PBE+D3(BJ) run on rhombohedral Ca₂PI in R3̄m, No. 166, under uniaxial strain of -1.2% in the [112̄0] direction finished: volume = 28.3 Å³ per atom [measured: unstrained Ca2PI (R-3m): volume = 29.75 Å³/atom (diffraction)]
MACE-MPA-0+D3(BJ) (machine-learned potential) run on trigonal ordered InSe₀.₇₅S₀.₂₅ in P3m1, No. 156, under uniaxial strain of -1% in the [11̄00] direction finished: volume = 29.3 Å³ per atom
WC run on tetragonal LaPb₂TaO₆ (lanthanum lead tantalum oxide) in P4/mmm, No. 123 finished: volume = 16.0 Å³ per atom
PBE+D3(BJ) run on MgZn7O8 in Cm, +1% uniaxial strain along [100] finished: volume = 12.1 Å³ per atom
MACE-MPA-0 (machine-learned potential) run on monoclinic PdNi₇Ge₄Si₄ in Pm, No. 6, biaxially strained by +1.5% in the (001) plane finished: volume = 13.4 Å³ per atom
GGA-PBE run on monoclinic SnC₃O₈ in C2, No. 5 finished: volume = 9.9 Å³ per atom
GGA-PBE run on CaNiSi2O6 in C2/c, +1% uniaxial strain along [001] finished: volume = 11.4 Å³ per atom [measured: unstrained CaNiSi2O6 (C2/c): volume = 10.88 Å³/atom (diffraction)]
r²SCAN run on trigonal GaBPAs in P3m1, No. 156, biaxially strained by -0.8% in the (0001) plane finished: volume = 16.7 Å³ per atom
LAK run on orthorhombic PbSiGe₂ in Pmm2, No. 25, under uniaxial strain of +3% in the [100] direction finished: volume = 28.3 Å³ per atom
r²SCAN run on tetragonal In in I4₁/amd, No. 141 finished: volume = 27.4 Å³ per atom [measured: In (I4/mmm): volume = 26.02 Å³/atom (diffraction)]
AM05 run on trigonal MgGeSe₂ in P3m1, No. 156 finished: volume = 25.8 Å³ per atom
GGA-PBE run on MnSn2 in I4/mcm, +0.5% uniaxial strain along [100] finished: volume = 19.8 Å³ per atom [measured: unstrained MnSn2 (I4/mcm): volume = 20.13 Å³/atom (diffraction)]
MACE-MPA-0 (machine-learned potential) run on tetragonal MoRuN (molybdenum ruthenium nitride) in I4̄m2, No. 119 finished: volume = 11.7 Å³ per atom
GGA-PBE run on Cd3PBi in Cmme finished: volume = 27.5 Å³ per atom
GFN1-xTB (tight binding) run on Co3NiSi8 in R-3m, +1% biaxial strain in the (0001) plane finished: volume = 14.1 Å³ per atom
GGA-PBEsol run on orthorhombic Pb₃ZrTi₂O₉ (lead zirconium titanium oxide) in Pmm2, No. 25, biaxially strained by +2% in the (001) plane finished: volume = 13.4 Å³ per atom